First-principles data

Al2Mg3P4 [C2/c]
functional: HSE06
calculated smallest direct gap: 2.203 eV
median energy of the optical transitions: 5.351 eV

CH3SiNO [Pnma], +1% biaxial strain in the (001) plane
functional: RS-DDH
calculated smallest direct gap: 9.358 eV

C4Cl6Ge2O4Ru [P2_1/c], at 3 GPa
functional: HSEsol
calculated smallest direct gap: 4.349 eV

Cu2ZnSnS4 [Pmn21], -1.2% biaxial strain in the (010) plane
functional: HSE06
calculated smallest direct gap: 1.447 eV
energy relative to the unstrained cell: 2.194 meV/atom
mean in-plane stress, positive in tension: -1.614 GPa

Zn2HgSnS4 [I-42m], -3% biaxial strain in the (001) plane
functional: DD-PBE0
calculated smallest direct gap: 2.070 eV

Cs2TlAlCl6 [Fm-3m], -0.75% biaxial strain in the (111) plane
functional: DD-PBE0
calculated smallest direct gap: 6.382 eV

CuBS2 [I-42d]
functional: HSE06
calculated smallest direct gap: 2.769 eV
expt.: band gap = 3.61 eV (powder, UV-Vis diffuse reflectance)

WNbNaO6 [P-42_1m], +0.5% biaxial strain in the (001) plane
functional: evGW0@r2SCAN
calculated smallest direct gap: 4.172 eV